First-principles data

## CsAuSe [Cmcm, No. 63]
BEEF-vdW results
volume: 40.3 Å³ per atom
lab value: volume = 35.34 Å³/atom (diffraction)